{"formula": "spinel ZnCr2S4", "sg": "Fd-3m", "xc": "r2SCAN", "energy of formation [eV per atom]": -1.07}
{"formula": "MnFe6", "sg": "#187", "case": "(21-30) surface", "xc": "r2SCAN", "surface energy [J/m²]": 2.14}
{"formula": "Fe3Sc5O12", "sg": "#187", "xc": "r2SCAN", "bulk modulus [GPa]": 187}
{"formula": "CoPdZrO6", "sg": "Pca21", "xc": "r²SCAN+U", "volume [Å³ per atom]": 10.1}
{"formula": "SrCuIn5", "sg": "P4/mmm", "xc": "r2SCAN", "density [g/cm³]": 6.91, "energy above competing phases [meV/atom]": 71, "cohesive energy [eV/atom]": 2.77, "states at Fermi level [per eV per atom]": 0.46}
{"formula": "Sc4N", "sg": "#166", "xc": "r2SCAN", "density [g/cm³]": 3.31, "energy above competing phases [meV/atom]": 37, "cohesive energy [eV/atom]": 5.02, "states at Fermi level [per eV per atom]": 0.67}
{"formula": "germanium(II) telluride (GeTe)", "sg": "#166", "case": "NM calculation", "observed": "GeTe (Fm-3m): volume 26.81 Å³/atom (diffraction)", "xc": "r²SCAN+rVV10", "volume [Å³ per atom]": 28.5}
{"formula": "ScGaHfO5", "sg": "#15", "xc": "r2SCAN", "density [g/cm³]": 6.52, "energy above competing phases [meV/atom]": 113, "cohesive energy [eV/atom]": 6.60}
{"formula": "Fe3Al4Ge", "sg": "P4/nmm", "xc": "r2SCAN", "largest atomic moment [μB]": 1.17, "magnetisation [T]": 0.00, "size of the spin polarisation at Fermi level [%]": 0.00, "lead of parallel spins over the best other order [meV per magnetic atom]": -34}
{"formula": "TaGa2Ge2", "sg": "#224", "xc": "r2SCAN", "volume [Å³ per atom]": 20.8}
{"formula": "Fe6NiRh4Ga", "sg": "#123", "xc": "PBEsol+DMFT at 600 K with a fixed double counting, paramagnetic", "paramagnet's gap by DMFT [eV]": 0.0, "largest instantaneous local moment along one axis by DMFT [μB]": 2.95, "paramagnet's largest lasting local moment along one axis by DMFT [μB]": 2.79}
{"formula": "CuIn2Si2N5", "sg": "#41", "xc": "r2SCAN", "density [g/cm³]": 5.67, "energy above competing phases [meV/atom]": 112, "cohesive energy [eV/atom]": 4.72}
{"formula": "Zn2Ni2O5", "sg": "#12", "xc": "r²SCAN+U", "density [g/cm³]": 6.06, "energy above competing phases [meV/atom]": 101}
{"formula": "YCu", "sg": "#63", "xc": "r2SCAN", "shear modulus [GPa]": 16, "Young's modulus [GPa]": 46}
{"formula": "NaMnMoO5", "sg": "#8", "xc": "r²SCAN+U", "bulk modulus [GPa]": 62}
{"formula": "V2Mn3Ga", "sg": "#164", "case": "(01-11) surface", "xc": "r2SCAN", "work function [eV]": 3.77}
{"formula": "AlB3C3", "sg": "#62", "xc": "HSE06", "theoretical least direct gap [eV]": 2.68}
{"formula": "CoPd5Pb2Bi2Se4", "sg": "#5", "xc": "r2SCAN", "theoretical band gap [eV]": 0.00}
{"formula": "Mn6Ni5Cu25", "sg": "#123", "xc": "r2SCAN", "shear modulus [GPa]": 61, "Young's modulus [GPa]": 161}
{"formula": "aluminum orthophosphate (AlPO4)", "sg": "#2", "observed": "AlPO4 (P3221): electronic permittivity 2.35 (along c, optical value quoted from Weber's handbook)", "xc": "r2SCAN", "electronic permittivity by r2SCAN": 2.41}
{"formula": "Ca5GeP2", "sg": "#15", "xc": "r²SCAN+rVV10", "volume [Å³ per atom]": 26.2}
{"formula": "Bi3Mn3O11", "sg": "#201", "xc": "r²SCAN+U", "bulk modulus [GPa]": 167}
{"formula": "AgHg2GaTe4", "sg": "I-42m", "xc": "G0W0 from HSE06 with spin-orbit coupling", "inversion energy by G0W0 (negative if inverted) [eV]": 0.49, "margin of the class by G0W0 [eV]": 0.49, "lasting inversion energy by G0W0 [eV]": 0.49}
{"formula": "CaMnFe4O8", "sg": "#216", "xc": "r²SCAN+U", "largest atomic moment [μB]": 4.01, "magnetisation [T]": 1.07, "lead of parallel spins over the best other order [meV per magnetic atom]": -80}
{"formula": "Be2PN3", "sg": "Cmc21", "xc": "AFQMC on cohesion (against r²SCAN)", "correction by AFQMC to the cohesive energy [eV per atom]": -0.02}
{"formula": "ZnGeSiO5", "sg": "#4", "xc": "r2SCAN", "net moment [μB per atom]": 0.00}
{"formula": "Ti2MoAs5", "sg": "#12", "xc": "r²SCAN+rVV10", "energy of formation [eV per atom]": -0.60}
{"formula": "MoAl5", "sg": "#182", "xc": "r2SCAN", "bulk modulus [GPa]": 133}
{"formula": "arsenic(III) telluride (As2Te3)", "sg": "#161", "xc": "r²SCAN+D4", "shear modulus [GPa]": 5, "Young's modulus [GPa]": 14}
{"formula": "InS", "sg": "C2/m", "xc": "r²SCAN+rVV10", "net moment [μB per atom]": 0.00}
{"formula": "MnTiN", "sg": "#123", "case": "double counting: following, bands: r2scan, kelvin: 600", "xc": "r²SCAN+DMFT at 600 K", "magnetic ions' share of the states at the poorer edge of the gap by DMFT, taken as 0 if there is no gap or a wide band sets it [%]": 0.00}
{"formula": "FeSi2", "sg": "Pnma", "xc": "r2SCAN", "net moment [μB per atom]": 0.00}